{"formula": "lithium calcium aluminium fluoride (LiCAF)", "case": "+2% biaxial strain in the (0001) plane", "xc": "PBE", "lattice strain perpendicular to the (0001) planes [%]": -1.846}
{"formula": "LiHS", "sg": "Pmc21", "xc": "PBE+D3(BJ)", "theoretical smallest direct gap [eV]": 3.411}
{"formula": "beta-quartz silicon(IV) oxide", "case": "+0.75% uniaxial strain along [1-100]", "xc": "PBEsol", "average volume per atom [Å3/atom]": 13.9, "observed": "unstrained SiO2 (P6222): volume 13.23 Å³/atom (diffraction)"}
{"formula": "As1 Nb1 P1 Ta1", "sg": "Imm2", "case": "-2.4% biaxial strain in the (100) plane", "xc": "PBEsol", "length of lattice vector a [Å]": 3.418, "b [Å]": 3.323, "unit cell dimension c [Å]": 11.17, "calculated density [g/cm^3]": 9.945, "mean nearest-neighbour distance [Å]": 2.524, "minimum distance from Nb to its nearest neighbors [Å]": 2.501}